DFT results

L12 TiPd3, +1% biaxial strain in the (001) plane by HSE06 hybrid DFT => atomic volume 14.8 Å³/atom [measured: unstrained TiPd3 (Pm-3m): volume = 13.94 Å³/atom (diffraction)]
ordered Mo0.5W0.5Au4 (Cmmm, no. 65) by EAM (force field) => atomic volume 17.2 Å³/atom
Ti-Ru-Al compound Ti2Ru3Al (P4/mmm, no. 123), +3.6% biaxial strain in the (001) plane, other dimensions held by DFT (PBEsol) (remark: doubtful) => near-Fermi-level density of states (DOS, window half-width ≈ 0.2 eV) 0.506 states/eV per atom
TiNbO4 (titanium niobium oxide) (Cmmm, no. 65) by SevenNet-0 (machine-learned potential) => atomic volume 11.5 Å³/atom
Pd8NiPt (Cmmm) by r2SCAN meta-GGA (remark: doubtful: the result may have an error that comes from the set-up or the analysis) => highest Γ-point phonon frequency of the simulation cell 218.5 cm-1
LuTaO4 (lutetium tantalum oxide) (I-4m2, no. 119) by HSE06 hybrid DFT => theoretical density 8.148 g/cm3, mean nearest-neighbour distance 2.003 Å, lattice parameter a 3.965 Å, length of lattice vector c 10.89 Å, average distance from the Lu site to its 6 nearest neighbors 2.223 Å [measured: LuTaO4 (phase not stated): density = 9.75 g/cm³]
Ti-Au-Ga compound TiAu2Ga (P63/mmc, no. 194) by SevenNet-l3i5 (machine-learned potential) (remark: without LO-TO splitting) => highest optical phonon frequency at Γ 189 cm-1
D1a WNi4 by r2SCAN+rVV10 => formation energy per atom -0.07 eV atom⁻¹
Pd-Mg-Cu compound Pd2MgCu3 (P4/mmm, no. 123) by DFT (PBEsol) => near-Fermi-level density of states (DOS, window half-width ≈ 0.2 eV) 0.331 states/eV per atom
HfGe (hafnium germanide) (Fm-3m, no. 225) by r2SCAN meta-GGA => lattice parameter a 5.407 Å, theoretical density 10.55 g/cm3, mean nearest-neighbour distance 2.704 Å, average distance from Ge to its 6 nearest neighbors 2.704 Å
SrAl2Ga2S7 (P-1) by r2SCAN+rVV10 => atomic volume 24.1 Å³/atom
InGaBP3 (P63mc, no. 186), -3% biaxial strain in the (0001) plane by PET-OMAD-S (machine-learned potential) => lowest zone-center optical phonon frequency (negative if imaginary) 40.71 cm-1
SnSi (Cm) by MACE-MPA-0 (machine-learned potential) => atomic volume 27.2 Å³/atom
Sc-Au-Cu-Ag compound Sc2Au2CuAg (I4/mmm, no. 139) by HSE06 hybrid DFT => atomic volume 17.7 Å³/atom
Eu2BiSb2 (europium bismuth antimonide) (Immm, no. 71) by HSE06 hybrid DFT => lowest zone-center optical phonon frequency (negative if imaginary) 46.81 cm-1
SbOF (P21, no. 4) by SevenNet-l3i5+D3(BJ) (machine-learned potential) => highest Γ-point phonon frequency of the simulation cell 666.9 cm-1
B2AsSb (R3m), +2.4% biaxial strain in the (0001) plane, other dimensions held by TM => calculated minimum direct energy gap 1.113 eV
Ca4Cu4As2BiSb (Imm2, no. 44) by optB88-vdW => near-Fermi-level density of states (DOS, window half-width ≈ 0.4 eV) 0.166 states/eV per atom
zinc-blende AlN, +3.6% shear strain between [001] and [110] by r2SCAN meta-GGA => elastic strain energy 8.287 meV/atom, shear stress τ 7.069 GPa
Rb2InBiIBr5 (P1, no. 1), on the lattice of K2InBiIBr5 by r2SCAN meta-GGA => lowest zone-center optical phonon frequency (negative if imaginary) 26.89 cm-1, ⟨ε∞⟩ 4.970, mean long-wavelength refractive index 2.229
W-Mo-Pd compound W2MoPd (P4/mmm, no. 123) by r2SCAN meta-GGA => (ρλ)_ab 8.945 10⁻¹⁶ Ω m², ρ0λ along c 7.177 10⁻¹⁶ Ω m²
Ta-Au-Ga compound Ta2AuGa (Cmm2, no. 35) by DFT (PBEsol) => lowest zone-center optical phonon frequency (negative if imaginary) 24.25 cm-1
Ba2MgS3 (barium magnesium sulfide) (P-3m1, no. 164), on the lattice of Sr2MgS3 by PET-OMat-S (machine-learned potential) => lowest zone-center optical phonon frequency (negative if imaginary) 81.19 cm-1
GaAlNSb (Pmc21) by HSE06 hybrid DFT => calculated band gap Eg 0.00 eV
Rh-In compound Rh2In3 (P-3m1, no. 164), at 16 GPa by r2SCAN meta-GGA => lowest zone-center optical phonon frequency (negative if imaginary) 121.9 cm-1
chalcopyrite CdGeP2, -1.5% uniaxial strain along [001], other dimensions held by optB88-vdW => lowest zone-center optical phonon frequency (negative if imaginary) 58.35 cm-1
ordered GaP0.8Sb0.2 (I-4m2, no. 119) by HSE06 hybrid DFT => atomic volume 21.9 Å³/atom
TiCoSi (titanium cobalt silicide) (P-62m, no. 189) by DFT (PBEsol) => formation energy per atom -0.86 eV atom⁻¹
KNaZnO2 (C2/c) by r2SCAN meta-GGA => calculated minimum direct energy gap 2.394 eV
ScCuCo2C (scandium copper cobalt carbide) (P4/mmm, no. 123) by DFT (PBEsol) => lattice parameter a 3.781 Å, length of lattice vector c 3.909 Å, theoretical density 7.084 g/cm3, mean nearest-neighbour distance 2.060 Å, average distance from Cu to its 2 nearest neighbors 1.955 Å
TiSiO4 (F-43m, no. 216), -1.5% biaxial strain in the (001) plane by r2SCAN meta-GGA => elastic strain energy 2.793 meV/atom, average in-plane normal stress (+ tensile, − compressive) -1.373 GPa
LaZn4Si3 (lanthanum zinc silicide) (P4/mmm, no. 123) by AM05 (remark: doubtful: it includes the strain energy of another functional's geometry) => formation energy per atom -0.27 eV atom⁻¹